Simulation summary

formula	space group	system	experiment	theory	remark	maximum zone-center phonon frequency (no LO-TO splitting) [cm^-1]
monoclinic ReMoTiS6	Cm, monoclinic	at 3 GPa	-	r²SCAN+D3(BJ)	without LO-TO splitting	438
hexagonal BiSF	P6_3mc, hexagonal	-	-	DFT (r2SCAN)	without LO-TO splitting	280
rhombohedral F	R-3m, rhombohedral	at 3 GPa	-	r²SCAN+D3(BJ)	without LO-TO splitting	1034
Y3PdAl3Ge2	P-62m	-	-	DFT (PBEsol)	without LO-TO splitting	328
tetragonal Al2Ga3Sb5	I-4m2, tetragonal	-	-	DFT (r2SCAN)	without LO-TO splitting	337
cubic PbRhMnTi	F-43m, cubic	-	-	DFT-LDA	without LO-TO splitting	223
delta′-Ti2N	I41/amd	+2% biaxial strain in the (001) plane	-	DFT-LDA	without LO-TO splitting	680
triclinic W8MoTa	P-1, triclinic	-	-	PET-MAD-S 1.6 (machine-learned potential)	without LO-TO splitting	224
cubic AlPtTiLi	F-43m, cubic	-	-	DFT (PBEsol)	without LO-TO splitting	443
orthorhombic Ni2Nb	Immm, orthorhombic	-	-	PET-OMat-S (machine-learned potential)	without LO-TO splitting	228
hexagonal SnZr2N	P6_3/mmc, hexagonal	-	-	DFT (PBEsol)	without LO-TO splitting	524
monoclinic ZnSeF	C2, monoclinic	-	-	DFT (r2SCAN)	without LO-TO splitting	502
tetragonal Al2ZnTa	I4/mmm, tetragonal	-	-	SevenNet-l3i5 (machine-learned potential)	without LO-TO splitting	337
trigonal TaTiCSe2	P3m1, trigonal	-	-	HSE06+D3(BJ)	without LO-TO splitting	612
GaNbO4	F-43m	-	-	WC	without LO-TO splitting	1006
MgPb2Br5Cl	Cm	-	-	DFT (PBEsol)	without LO-TO splitting	278
Zn4SeS2Te	Cm	+1.2% uniaxial strain along [100]	-	Stillinger-Weber (force field)	without LO-TO splitting	430
orthorhombic SO2	Aea2, orthorhombic	-	highest zone-centre phonon = 1322 cm⁻¹ (infrared absorption)	rVV10	without LO-TO splitting	1190
monoclinic NiCu2Ir2	C2/m, monoclinic	-	-	DFT (r2SCAN)	without LO-TO splitting	276
orthorhombic SbNbO4	Cmc2_1, orthorhombic	-	-	DFT (PBEsol)	without LO-TO splitting	873
Ta3CrMo2	P4/mmm	-	-	DFT (PBEsol)	without LO-TO splitting	268
orthorhombic Fe2Mn	Cmcm, orthorhombic	+2.4% biaxial strain parallel to (100), zero out-of-plane strain	-	DFT (PBEsol)	without LO-TO splitting	289
rhombohedral Al2In3Sb2As3	R3m, rhombohedral	-	-	DFT (PBEsol)	without LO-TO splitting	353
Heusler FeCo2Si	-	[001] axis strained uniaxially by -1.2%	-	HSEsol	without LO-TO splitting	342